First-principles data

* fcc iridium(111) slab (Fm-3m), 11.2 Å thick film: MEAM (force field) surface energy σ 2.84 J/m^2
* KSbO2 (C2/c), (001) surface, 4.6 Å film: LAK (remark: doubtful: it includes the strain energy of another functional's geometry) surface energy σ 0.32 J/m^2
* γ′-trinickel aluminide(111) slab, 6.1 Å thick film: MEAM (force field) surface energy σ 1.65 J/m^2
* Sr2TiSnO6(100) slab (P4/mbm), 5.7 Å thick film: SevenNet-l3i5 (machine-learned potential) surface energy σ 0.82 J/m^2
* scandium aluminate (ScAlO3) (C2/m), (001) slab, 5.8 Å thick film: PBE surface energy σ 1.24 J/m^2
* FeCo4(001) slab (Immm), 12.6 Å thick film: vdW-DF-cx (remark: doubtful: it includes the strain energy of another functional's geometry) surface energy σ 3.22 J/m^2
* L11 NiCu(10-10) slab (R-3m), 5.7 Å thick film: AM05 (remark: doubtful: it includes the strain energy of another functional's geometry) surface energy σ 2.66 J/m^2
* moncheite (platinum ditelluride), (10-10) slab, 3.5 Å thick film: PBEsol surface energy σ 0.42 J/m^2
* hcp platinum(11-20) slab (P63/mmc), 5.5 Å thick film: RPBE (remark: doubtful: it includes the strain energy of another functional's geometry) surface energy σ 1.85 J/m^2; vs observed: Pt (Fm-3m): mean surface energy = 2.49 J/m² (by extrapolating the liquid's surface tension to 0 K)
* rock-salt aluminum arsenide(001) slab (Fm-3m), 15.9 Å thick film: PBE+D3(BJ) (remark: doubtful: it includes the strain energy of another functional's geometry) surface energy σ 0.74 J/m^2
* HfSnO4 (Cmmm), (100) surface, 6.8 Å film: SevenNet-0+D3(BJ) (machine-learned potential) surface energy σ 1.06 J/m^2
* rhombohedral aluminum carbide(11-20) slab, 6.7 Å thick film: PET-MAD-S 1.6+D3(BJ) (machine-learned potential) surface energy σ 2.20 J/m^2
* titanium monosulfide (TiS) (P63/mmc), (10-10) slab, 13.8 Å thick film: MACE-MPA-0 (machine-learned potential) surface energy σ 0.94 J/m^2
* VNiSi (F-43m), (110) surface, 9.7 Å film: PBE surface energy σ 1.93 J/m^2
* 4H-zinc selenide(10-10) slab, 3.4 Å thick film: PBEsol surface energy σ 0.33 J/m^2; vs observed: ZnSe (F-43m): surface energy = 0.6 J/m² ((110) face, fracture energy, fracture experiments)
* theta-Al2Cu(100) slab (I4/mcm), 15.2 Å thick film: PET-OMat-S (machine-learned potential) surface energy σ 1.23 J/m^2
* BiVN2F2(010) slab (Cmmm), 7.5 Å thick film: MACE-MPA-0 (machine-learned potential) surface energy σ -0.03 J/m^2
* In2SeS(100) slab (Pmn21), 4.1 Å thick film: PET-OMat-S+D3(BJ) (machine-learned potential) surface energy σ 0.27 J/m^2
* TiGa3(111) slab (Pm-3m), 9.1 Å thick film: r2SCAN+SOC (remark: doubtful: it includes the strain energy of another functional's geometry) surface energy σ 0.49 J/m^2
* BCT-zinc oxide(100) slab, 5.5 Å thick film: LDA surface energy σ 1.01 J/m^2
* Tl2As2TiS6(10-10) slab (P-3), 5.7 Å thick film: MACE-MPA-0 (machine-learned potential) surface energy σ 0.20 J/m^2
* wurtzite CdSe (P63mc), (10-10) surface, 18.6 Å film: PET-OMAD-S (machine-learned potential) surface energy σ 0.30 J/m^2
* Pd4Se (P-421c), (001) surface, 11.3 Å film: r2SCAN surface energy σ 1.27 J/m^2
* InAlN2(11-20) slab (R3m), 8.3 Å thick film: LDA (remark: doubtful: it includes the strain energy of another functional's geometry) surface energy σ 1.80 J/m^2
* SrCu2Sb2(100) slab (P4/nmm), 6.8 Å thick film: PET-OMat-S (machine-learned potential) surface energy σ 0.51 J/m^2
* M'-type lutetium tantalate(010) slab, 16.2 Å thick film: PBEsol surface energy σ 0.73 J/m^2
* molybdenum diphosphide (MoP2) (Cmc21), (010) slab, 22.3 Å thick film: PBEsol surface energy σ 1.59 J/m^2
* CoNiSi4(11-20) slab (R-3m), 3.8 Å thick film: MACE-MPA-0 (machine-learned potential) surface energy σ 1.46 J/m^2
* AgPdAl2(110) slab (Fm-3m), 8.9 Å thick film: PET-OMat-S (machine-learned potential) surface energy σ 0.72 J/m^2
* B20 nickel monosilicide(001) slab, 6.7 Å thick film: vdW-DF-C09 (remark: doubtful: it includes the strain energy of another functional's geometry) surface energy σ 1.41 J/m^2
* AuCu3Sn4 (C2/m), (010) surface, 4.2 Å film: PET-OMat-S (machine-learned potential) surface energy σ 0.70 J/m^2
* MgZnO2(001) slab (I41/amd), 10.6 Å thick film: rigid-ion Morse (force field) surface energy σ 1.06 J/m^2